[revTPSS] Zr4GeSi7 (C2) (remark: doubtful: it includes the strain energy of another functional's geometry): ΔHf = -0.71 eV/atom
[DFT (PBEsol)] GaAlO3 (R3m), -2% biaxial strain in the (0001) plane: theoretical min. direct gap = 2.910 eV; vs lab value: GaAlO3 (alloy, R-3c): band gap = 6.45 eV (film, XPS energy-loss onset)
[DFT (PBEsol)] CdHgSSe (R3m): lowest Γ-point phonon frequency excluding acoustic modes (imaginary reported as negative) = 28.57 cm⁻¹
[rSCAN] HfPdGe (P4/nmm) (remark: doubtful: it includes the strain energy of another functional's geometry): ΔHf = -0.31 eV/atom